Benchmark for K2GaAs2 (P21/c)

Volume: calculated: r²SCAN+rVV10 30.82 Å³/atom | expt.: 31.43 Å³/atom (diffraction)